Simulation summary

r²SCAN predicts that NaRhPtSi (Cmcm) has a shear elastic modulus of 37 GPa and a Young's modulus E of 100 GPa. r²SCAN predicts that Mg2SiO4 (Fd-3m) has a shear elastic modulus of 129 GPa and a Young's modulus E of 316 GPa. Measurements on it find a shear modulus of 119 GPa (single crystal, Brillouin scattering). Measurements on Mg2SiO4 (orthorhombic, Pnma) find a Young's modulus of 201 GPa (polycrystal, 293 K). r²SCAN predicts that Si$_{2}$B$_{2}$O$_{7}$ (P2$_{1}$/c) has a shear elastic modulus of 207 GPa and a Young's modulus E of 496 GPa. r²SCAN+rVV10 gives Li$_{4}$Ra$_{3}$Bi$_{4}$ (Immm) a shear elastic modulus of 21 GPa and a Young's modulus E of 51 GPa. r²SCAN predicts that In$_{2}$GaAs$_{3}$ (I-4m2) has a shear elastic modulus of 33 GPa and a Young's modulus E of 84 GPa. r²SCAN+rVV10 predicts that PbSiO$_{3}$ (C2/c) has a shear elastic modulus of 34 GPa and a Young's modulus E of 89 GPa. In the lab, PbSiO3 (amorphous) shows a Young's modulus of 44.08 GPa. r²SCAN predicts that Ti$_{2}$BiO (I4/mmm) has a shear elastic modulus of 10 GPa and a Young's modulus E of 29 GPa. r²SCAN gives RuOsSi2 (P21) a shear elastic modulus of 104 GPa and a Young's modulus E of 270 GPa. r²SCAN predicts that Ti3WC4 (P63/mmc) has a shear elastic modulus of 218 GPa and a Young's modulus E of 525 GPa. r²SCAN+rVV10 predicts that ordered InSe$_{0.25}$S$_{0.75}$ (P3m1) has a shear elastic modulus of 17 GPa and a Young's modulus E of 42 GPa. r²SCAN+rVV10 predicts that ordered Mg$_{0.25}$Zn$_{0.75}$Te$_{0.25}$S$_{0.75}$ (Cmc2$_{1}$) has a shear elastic modulus of 27 GPa and a Young's modulus E of 72 GPa. r²SCAN gives Hf$_{12}$PbGe$_{5}$C$_{6}$ (P-62m) a shear elastic modulus of 99 GPa and a Young's modulus E of 247 GPa. r²SCAN predicts that Cu$_{2}$TaPdTe$_{4}$ (P-42m) has a shear elastic modulus of 8 GPa and a Young's modulus E of 21 GPa. r²SCAN predicts that Cs$_{3}$Sc$_{7}$Zr$_{3}$S$_{15}$ (Cm) has a shear elastic modulus of 22 GPa and a Young's modulus E of 57 GPa. r²SCAN+rVV10 predicts that CdSiN$_{2}$ (Pna2$_{1}$) has a shear elastic modulus of 96 GPa and a Young's modulus E of 248 GPa. GGA-PBEsol predicts that La$_{4}$IrCd$_{6}$Sn$_{6}$ (Im-3m) has a shear elastic modulus of 44 GPa and a Young's modulus E of 111 GPa. r²SCAN gives CaSi$_{4}$O$_{9}$ (P-1) a shear elastic modulus of 29 GPa and a Young's modulus E of 70 GPa. r²SCAN predicts that Cu$_{4}$SiP$_{11}$ (P-4) has a shear elastic modulus of 50 GPa and a Young's modulus E of 130 GPa. r²SCAN predicts that GdGe17Si6O47F (P1) has a shear elastic modulus of 26 GPa and a Young's modulus E of 63 GPa. r²SCAN predicts that Sr2(AsO4)Cl (P21/c) has a shear elastic modulus of 14 GPa and a Young's modulus E of 37 GPa. r²SCAN gives ZrGa$_{2}$Al (P4/mmm) a shear elastic modulus of 44 GPa and a Young's modulus E of 117 GPa. GGA-PBEsol predicts that CsPd14AgBS2 (P1) has a shear elastic modulus of 29 GPa and a Young's modulus E of 76 GPa. r²SCAN+rVV10 gives PtZn$_{3}$ (Pm-3m) a shear elastic modulus of 50 GPa and a Young's modulus E of 136 GPa. r²SCAN predicts that MoP$_{2}$S (P-1) has a shear elastic modulus of 52 GPa and a Young's modulus E of 129 GPa. r²SCAN+rVV10 predicts that GaSCl (P3m1) has a shear elastic modulus of 16 GPa and a Young's modulus E of 41 GPa. r²SCAN predicts that Sc35GeN31 (P4mm) has a shear elastic modulus of 121 GPa and a Young's modulus E of 295 GPa. r²SCAN gives Ta$_{3}$Au$_{4}$ (I4/mmm) a shear elastic modulus of 67 GPa and a Young's modulus E of 181 GPa. r²SCAN+rVV10 gives Sr$_{3}$Te$_{2}$Br$_{2}$ (R-3m) a shear elastic modulus of 13 GPa and a Young's modulus E of 33 GPa. r²SCAN+rVV10 predicts that PtTlPb (F-43m) has a shear elastic modulus of 23 GPa and a Young's modulus E of 63 GPa. r²SCAN predicts that ZrZnAl$_{2}$ (P4/mmm) has a shear elastic modulus of 85.7 GPa and a Young's modulus E of 205 GPa. r²SCAN+rVV10 gives Rb$_{4}$LiSc$_{2}$CuP$_{4}$ (P-42m) a shear elastic modulus of 19 GPa and a Young's modulus E of 48 GPa. r²SCAN+rVV10 predicts that CsBa$_{6}$TiRu$_{4}$O$_{18}$ (P-3m1) has a shear elastic modulus of 43 GPa and a Young's modulus E of 109 GPa.